Calculations on a 2D sheet of GaS (on the lattice of GaSe) with PBE+D3 (remark: without LO-TO splitting) yield an ω$_{max}$(Γ) of 329 cm^-1.
Calculations on TaFeSb (space group F-43m) (on the lattice of VFeSb) with PBEsol (remark: without LO-TO splitting) yield an ω$_{max}$(Γ) of 322 cm^-1.
With PBE, we obtain for Tl3AsSe2S (space group Cm) (remark: without LO-TO splitting) an ω$_{max}$(Γ) of 326 cm^-1.
Calculations on FePI (space group Pmn21) (+1% uniaxial strain along [010]) with revPBE (remark: without LO-TO splitting) yield an ω$_{max}$(Γ) of 390 cm^-1.
When NiSi (Pnma) is measured, the highest zone-centre phonon is 398 cm⁻¹ (film, Raman scattering at room temperature). Calculations on NiSi (space group Pmmn, orthorhombic) (+1.5% biaxial strain in the (001) plane, other dimensions held) with PBE (remark: without LO-TO splitting) yield an ω$_{max}$(Γ) of 390 cm^-1.
Calculations on ordered KTa$_{0.5}$Nb$_{0.5}$O$_3$ (space group P4/mmm, tetragonal) with PBE (remark: without LO-TO splitting) yield an ω$_{max}$(Γ) of 795 cm^-1.
With MACE-MPA-0 (machine-learned potential), we obtain for ScBa$_2$Cu$_3$O$_7$ (space group Pmmm, orthorhombic) (remark: without LO-TO splitting) an ω$_{max}$(Γ) of 617 cm^-1.
In the lab, Zn (P63/mmc) shows a highest zone-centre phonon of 4.57 THz (hcp, 80 K, Γ3+ mode). With SevenNet-l3i5 (machine-learned potential), we obtain for hcp Zn (space group P6$_3$/mmc, hexagonal) (remark: without LO-TO splitting) an ω$_{max}$(Γ) of 130 cm^-1.
With PET-MAD-S 1.6 (machine-learned potential), we obtain for a sheet of WS2 (+1.5% biaxial strain in its plane) (remark: without LO-TO splitting) an ω$_{max}$(Γ) of 411 cm^-1.
Calculations on ordered Si$_{0.5}$Sn$_{0.5}$ (space group F$\bar{4}$3m, cubic) with WC (remark: without LO-TO splitting) yield an ω$_{max}$(Γ) of 344 cm^-1.
With PET-MAD-S 1.6+D3(BJ) (machine-learned potential), we obtain for Janus SnSSe (+0.75% biaxial strain in the (0001) plane) (remark: without LO-TO splitting) an ω$_{max}$(Γ) of 319 cm^-1.
With r2SCAN, we obtain for hcp Re (space group P63/mmc) (+1.6% uniaxial strain along [1-100]) (remark: without LO-TO splitting) an ω$_{max}$(Γ) of 111 cm^-1.
Calculations on Mn$_2$Fe$_2$Ni (space group Fmm2, orthorhombic) with PET-OMat-S (machine-learned potential) (remark: without LO-TO splitting) yield an ω$_{max}$(Γ) of 295 cm^-1.
With PET-OMat-S+D3(BJ) (machine-learned potential), we obtain for a 2D sheet of HfTe$_2$ (remark: without LO-TO splitting) an ω$_{max}$(Γ) of 178 cm^-1.
With PBE, we obtain for GaAlP2 (space group R3m) (remark: without LO-TO splitting) an ω$_{max}$(Γ) of 426 cm^-1.
Calculations on NaLaO2 (space group I41/amd) with MACE-MPA-0 (machine-learned potential) (remark: without LO-TO splitting) yield an ω$_{max}$(Γ) of 344 cm^-1.
Calculations on ordered W$_{0.5}$Mo$_{0.5}$S$_{1.5}$Te$_{0.5}$ (space group P3m1, trigonal) with PBE+D3(BJ) (remark: without LO-TO splitting) yield an ω$_{max}$(Γ) of 452 cm^-1.
Calculations on half-Heusler YPdBi (space group F-43m) (+2% uniaxial strain along [110]) with PET-MAD-S 1.6 (machine-learned potential) (remark: without LO-TO splitting) yield an ω$_{max}$(Γ) of 156 cm^-1.
Calculations on Sc2O2Se (space group I4/mmm) with AM05 (remark: without LO-TO splitting) yield an ω$_{max}$(Γ) of 599 cm^-1.
Calculations on InGa3As2Sb2 (space group P3m1) (+2.4% biaxial strain in the (0001) plane, other dimensions held) with PET-MAD-S 1.6 (machine-learned potential) (remark: without LO-TO splitting) yield an ω$_{max}$(Γ) of 243 cm^-1.
With GFN1-xTB (tight binding), we obtain for In2PAs (space group P-4m2) (remark: without LO-TO splitting) an ω$_{max}$(Γ) of 327 cm^-1.
With SevenNet-l3i5+D3(BJ) (machine-learned potential), we obtain for ordered Cs$_{0.5}$Na$_{0.5}$HO (space group Pm, monoclinic) (remark: without LO-TO splitting) an ω$_{max}$(Γ) of 3723 cm^-1.
Calculations on ordered Hg$_{0.5}$Zn$_{0.5}$S$_{0.5}$Te$_{0.5}$ (space group P3m1, trigonal) (at 1.5 GPa) with PBEsol (remark: without LO-TO splitting) yield an ω$_{max}$(Γ) of 270 cm^-1.
Calculations on NaAgCuF4 (space group Pc) with SevenNet-l3i5 (machine-learned potential) (remark: without LO-TO splitting) yield an ω$_{max}$(Γ) of 431 cm^-1.